Calculated properties

According to HSE12+SOC, CaTaNbO6 in Cm has a calculated energy band gap of 5.9 eV. According to HISS, ordered BaScAs0.25P0.75 in I4mm, #107 has a calculated energy band gap of 0.0 eV. According to DFT-HSE06, Ba2O6SnZr in P4/mmm, #123 has a calculated energy band gap of 4.0 eV. Measurements on BaZr0.5Sn0.5O3 (alloy, Pm-3m) find a band gap of 4.2 eV (UV-vis diffuse reflectance at room temperature). At the OFR2 level, KNbO6Sc2 in R3, #146 shows a calculated energy band gap of 3.5 eV.